{"compound": "Li2NbBiO6", "space_group": "R-3", "system": "(11-20) surface, 7.9 Å film", "method": "DFT-LDA", "VBM depth below vacuum [eV]": 7.2}
{"compound": "PbGeSSe (100)", "space_group": "#31", "system": "8.0 Å film", "method": "DFT (PBE)", "VBM depth below vacuum [eV]": 4.6}
{"compound": "CdHgSTe", "space_group": "R3m", "system": "(11-20) surface, 8.9 Å film", "method": "DFT (r2SCAN)", "VBM depth below vacuum [eV]": 5.6}
{"compound": "KI (potassium iodide)", "system": "(001) slab, about 11 Å thick, with Rb for the outermost K", "method": "DFT (PBEsol)", "VBM depth below vacuum [eV]": 5.5}
{"compound": "β-NaFeO2-type lithium selenoindate (010)", "system": "12.6 Å film", "method": "SCAN", "VBM depth below vacuum [eV]": 6.3}
{"compound": "α-molybdic anhydride", "space_group": "#62", "system": "two-dimensional (2D) nanosheet, 1 layer", "method": "rev-vdW-DF2", "VBM depth below vacuum [eV]": 8.7, "measured": "MoO3 (Pnma): ionisation energy = 9.5 eV"}
{"compound": "B3PN2", "system": "two-dimensional (2D) nanosheet", "method": "HSE06@PBE", "VBM depth below vacuum [eV]": 5.1}
{"compound": "In4TeSeS2", "space_group": "#6", "system": "two-dimensional (2D) nanosheet, 2 layers", "method": "HSE06@PBE", "remark": "doubtful", "VBM depth below vacuum [eV]": 5.8}
{"compound": "NaC (disodium acetylide)", "space_group": "#142", "system": "(110) slab, 11.9 Å film", "method": "DFT (PBEsol)", "VBM depth below vacuum [eV]": 4.9}
{"compound": "ScInAlN3 (11-20)", "space_group": "#156", "system": "9.4 Å film", "method": "rev-vdW-DF2", "VBM depth below vacuum [eV]": 4.4}
{"compound": "beta-trisilicon tetranitride (0001)", "system": "4.4 Å film", "method": "DFT (PBEsol)", "VBM depth below vacuum [eV]": 5.9}
{"compound": "AlSc4N5 (100)", "space_group": "#87", "system": "3.5 Å film", "method": "DFT (r2SCAN)", "VBM depth below vacuum [eV]": 4.0}
{"compound": "CdCl2 (cadmium dichloride)", "space_group": "#166", "system": "two-dimensional (2D) nanosheet, 3 layers", "method": "PBEsol+D3(BJ)", "VBM depth below vacuum [eV]": 7.9}
{"compound": "Al2GaP2As (11-20)", "space_group": "#156", "system": "3.9 Å film", "method": "DFT (r2SCAN)", "VBM depth below vacuum [eV]": 6.0}
{"compound": "ilmenite nickel titanium trioxide (0001)", "system": "9.2 Å film", "method": "HSE03", "VBM depth below vacuum [eV]": 6.5}
{"compound": "zinc-blende AlP", "space_group": "F-43m", "system": "(110) surface, 3.9 Å film", "method": "DFT-LDA", "VBM depth below vacuum [eV]": 6.2}
{"compound": "diamond cubic elemental silicon (111)", "system": "15.7 Å film, hydrogen-capped", "method": "WC", "VBM depth below vacuum [eV]": 4.7}
{"compound": "MgO (magnesium monoxide)", "system": "(110) slab, about 8 Å thick", "method": "DFT (PBE)", "VBM depth below vacuum [eV]": 5.4}
{"compound": "Al5InTe3Se3", "system": "sheet", "method": "DFT (r2SCAN)", "remark": "doubtful", "VBM depth below vacuum [eV]": 5.6}
{"compound": "B2NP (11-20)", "space_group": "#160", "system": "5.8 Å film", "method": "hybrid DFT (HSE06)", "VBM depth below vacuum [eV]": 5.9}
{"compound": "3R-MoS2", "space_group": "R3m", "system": "sheet, 1 layer", "method": "rev-vdW-DF2", "VBM depth below vacuum [eV]": 6.0, "measured": "MoS2 (2H monolayer, P63/mmc): ionisation energy = 6.02 eV (monolayer, UPS)"}
{"compound": "Hf3SnSe2S6", "system": "neutral S vacancy (next to 2 Hf and 1 Sn) in a sheet, 36-atom cell", "method": "hybrid DFT (HSE06)", "remark": "doubtful", "VBM depth below vacuum [eV]": 6.3}
{"compound": "Mo2S3Se", "system": "P substituting for S (site 2 of 3) in a sheet, 8.33% P", "method": "DFT (r2SCAN)", "remark": "doubtful", "VBM depth below vacuum [eV]": 5.7}
{"compound": "4H-carborundum (10-10)", "space_group": "#186", "system": "5.4 Å film, hydrogen-capped", "method": "DFT (r2SCAN)", "VBM depth below vacuum [eV]": 5.3}